[SCAN+rVV10] K2NaSmCl6 [Fm-3m]: formation energy = -2.24 eV per atom
[RPA@r2SCAN] SnSe [Pm-3m]: formation energy = -0.19 eV per atom [measured: SnSe (Pnma): formation enthalpy -86.4 kJ/mol, or -0.448 eV/atom]
[DFT-r2SCAN] TaIr2 [Cmmm]: formation energy = -0.72 eV per atom
[optB86b-vdW] BaMn2Si2 [I4/mmm] (remark: doubtful: it includes the strain energy of another functional's geometry): formation energy = -0.25 eV per atom
[DFT (LDA)] TiNbPd4 [C2/m] (remark: doubtful: it includes the strain energy of another functional's geometry): formation energy = -0.56 eV per atom
[DFT-HSE06] ScP [P-6m2] (remark: doubtful: it includes the strain energy of another functional's geometry): formation energy = -1.34 eV per atom [measured: ScP (Fm-3m): formation enthalpy -343 kJ/mol, or -1.78 eV/atom (298 K, Knudsen effusion at 1767-2209 K)]
[MACE-MPA-0 (machine-learned potential)] CoAl2Si2 [C2/m]: formation energy = -0.29 eV per atom
[r2SCAN+rVV10] Ni4AgCu [Amm2] (remark: doubtful: it includes the strain energy of another functional's geometry): formation energy = 0.22 eV per atom